DFT results

Within PET-MAD-S 1.6 (machine-learned potential), AgAl<sub>2</sub>YZn (space group No. 107) is found to have a stiffness matrix element C44 of 49.40 GPa, a Hill-averaged Poisson ratio of 0.315, a longitudinal sound velocity v<sub>l</sub> (polycrystalline) of 4.879 km s⁻¹, an aggregate shear-wave velocity V<sub>S</sub> of 2.538 km s⁻¹ and a Debye temperature from elastic constants of 316.6 K.
Ba<sub>2</sub>Bi<sub>2</sub>O<sub>2</sub>S<sub>3</sub> (space group No. 12) ((100)-plane biaxial strain: -2.25%) was studied in r2SCAN+D3(BJ), where its relative permittivity ε<sub>r</sub> (electronic contribution, averaged over directions) equals 6.924 and its long-wavelength refractive index n<sub>∞</sub> averaged over polarisation directions equals 2.631.
Ca2Al2Se5 (space group P-3m1) (+1% biaxial strain in the (0001) plane) was studied in MACE-MPA-0+D3(BJ) (machine-learned potential), where its energy relative to the unstrained structure equals 1.363 meV per atom and its mean in-plane normal stress in the tension-positive convention equals 0.833 GPa.
Within HSE03, Al<sub>2</sub>In<sub>3</sub>P<sub>4</sub>Sb (space group No. 160) (remark: doubtful: the gap is so narrow that the bands may be crossed or inverted) is found to have a calculated min. direct gap of 0.126 eV.
Within BLYP+D3(BJ)+SOC, AgCdIrH6 (space group F-43m) is found to have a calculated bandgap of 2.44 eV.
tetragonal Cs2TiBr5I (space group I4mm, #107) (ε_biax = +1% in the (110) plane) was studied in DFT-LDA, where its calculated min. direct gap equals 1.125 eV.
Within r²SCAN, AgGaTe<sub>4</sub> (space group No. 10) (at a pressure of 1 GPa) is found to have a volume of 27.5 Å^3/atom.
Within r2SCAN50, CrF<sub>6</sub>Y (space group No. 148) (at the lattice parameters of BiCrF<sub>6</sub>) is found to have a calculated bandgap of 11.76 eV.
Within HSE, Cs2GeCl5Br (space group I4mm) is found to have a formation energy from the elements of -1.48 eV atom⁻¹.
Si<sub>3</sub>Sn<sub>2</sub> (space group No. 44) was studied in PET-OMAD-S (machine-learned potential), where its volume equals 25.3 Å^3/atom.
Within r2SCAN+rVV10, K2RuO2F (space group P-3m1) is found to have a mean density of states in a window of roughly ±0.2 eV centred on E<sub>F</sub> of 0.453 states/eV per atom, a spin polarization around the Fermi energy of -96.29 % and a largest on-site spin moment of 0.791 Bohr magnetons.
rock-salt GaTe (space group Fm-3m) (-3% uniaxial strain along [111]) was studied in GGA-PBEsol (remark: without LO-TO splitting), where its maximum zone-center phonon frequency (no LO-TO splitting) equals 99 cm-1. Experimentally, unstrained GaTe (monoclinic layered, C2/m) has a highest zone-centre phonon of 283 cm⁻¹ (single crystal, 300 K, micro-Raman).